LDA gives NiMoAl10 (P312) (-1.5% biaxial strain in the (0001) plane) a density of states N(E) averaged over approximately E_F ± 0.4 eV of 0.494 states/eV per atom.

GW (G0W0@PBE) predicts that anatase titanium dioxide has a computed min. direct gap of 3.843 eV. When it is measured, the smallest direct gap is 3.5 eV (anatase).

PBE predicts that In2Ag3Sn2 (C2/m) (+2.25% shear strain between [100] and [010]) has a ⟨d_NN⟩ of 2.943 Å, a shortest Ag–X distance (X in the first shell) of 2.925 Å and a longest center-to-vertex distance in the Ag coordination polyhedron of 2.999 Å.

PBE gives C3Sn3N8 (P-6) (at 10 GPa) (remark: doubtful: the gap is so narrow that the bands may be inverted) an average electron effective mass of 0.17 m_0.

EAM (force field) gives CoPtNi2 (R3m) a lowest Γ-point phonon frequency excluding acoustic modes (imaginary reported as negative) of 67.64 1/cm.

HSE03 predicts that Sn2S3Te (R-3m) (+2% uniaxial strain along [11-20]) has a computed min. direct gap of 0.472 eV.

PBE predicts that Sr3SnTi2O9 (P4/mmm) has a lowest Γ-point phonon frequency excluding acoustic modes (imaginary reported as negative) of -186.4 1/cm.

TPSS predicts that WMo3S8 (P-6m2) (-2.4% biaxial strain in the (0001) plane) (remark: doubtful: it includes the strain energy of another functional's geometry) has a strain energy per atom of -0.086 meV/atom.

PBEsol+D3(BJ) predicts that KTlF4 (I4/mcm) (remark: doubtful) has a hole effective mass m_h* harmonically averaged over directions of 3.668 m_0.

PBEsol predicts that a sheet of Sn2S3Se (remark: doubtful) has an ionization potential of 6.24 eV.

PBE gives w-BN (P63mc) (+2.4% biaxial strain in the (0001) plane) a lowest Γ-point phonon frequency excluding acoustic modes (imaginary reported as negative) of 468.9 1/cm.

revTPSS predicts that palladium (Pd) (at 4.5 GPa) has a volume of 14.3 Å³ per atom. As measured, Pd (Fm-3m) at ambient pressure has a volume of 14.75 Å³/atom (diffraction).